Formula  Space group  System  Functional  Remark  Calculated band gap [eV]  measured
ordered Ge₀.₁₂₅Si₀.₈₇₅C  P3m1  ε_[0001] = +0.75%, uniaxial  GFN1-xTB (tight binding)  -  2.50  -
Sr2Ga3Al5  P2  at 4 GPa  DFT (LDA)  -  0.00  -
RbMg₄ScAs₄  P2/m  (001)-plane biaxial strain: +3%  DFT-PBEsol  -  0.43  -
CaCdPF  P4/nmm  -  WC  -  1.33  -
ordered CoGe₀.₂₅Si₀.₇₅  R3  at 5 GPa  B3LYP  doubtful: the step to a band edge, which was taken from another method's bands, may not hold here  0.58  -
manganese(II) bromide  C2/m  (001) in-plane biaxial strain of +1.6%, no out-of-plane cell relaxation  HSEsol  -  4.37  MnBr2 (P-3m1): band gap 4.4 eV (film, 1 layer, 1.7 K, scanning tunnelling spectroscopy)
HfGeSiSe6  P2  -  HSE06@PBE  -  1.48  -
beta-yttrium disilicate  -  -  hybrid DFT (HSE06)  -  6.66  -
BaPbTi2O6  Amm2  -1.5% biaxial strain in the (001) plane  DFT-PBE  -  2.22  -
VMoGe4  Pmc21  -  rSCAN  -  0.00  -
monoclinic aluminum niobate  -  -  DFT-PBE  -  3.61  -
PdFeZn2  P4/mmm  -  DFT (r2SCAN)  -  0.00  -
ordered MoS₀.₅SeTe₀.₅  P3m1  (0001)-plane biaxial strain: -0.75%  HSE06@PBE  -  0.83  -
Mo₃S₄Se₂  -  two-dimensional structure, biaxially strained in plane by -1%  DFT (r2SCAN)  -  1.79  -
Mn₂AgAl  P4/mmm  magnetic moments reversed on every other (001) plane  DFT (LDA)  -  0.00  -
TaAl₅C₄Si₂  P3̄m1  -  LAK  -  0.00  -
Ru₄IrCu₃Al₆  Amm2  (001) in-plane biaxial strain of +1.5%, no out-of-plane cell relaxation  vdW-DF  -  0.00  -
sodium aluminate  R3̄m  -  DFT-PBE  -  1.72  -
ordered Sn₀.₅Ge₀.₅S₂  P3̄m1  -  hybrid DFT (HSE06)  -  1.47  -
ordered Mg₀.₇₅Cd₀.₂₅F₂  Cmmm  ε_[100] = +3%, uniaxial  PBE+D4  -  4.95  -
zircon-type cerium vanadate  -  (100) in-plane biaxial strain of +1.6%, no out-of-plane cell relaxation  DFT-PBE  -  0.00  unstrained CeVO4 (I41/amd): band gap 1.8 eV (powder, diffuse reflectance)
CdBeSeTe  P3m1  -  DFT-PBEsol  -  1.08  -
ordered Hg₀.₅Zn₀.₅Se  R3m  -  B3LYP  -  1.14  -
ordered Mg₀.₅Zn₀.₅F₂  Cmmm  ε_[010] = +1.6%, uniaxial  DFT-PBE  -  5.07  -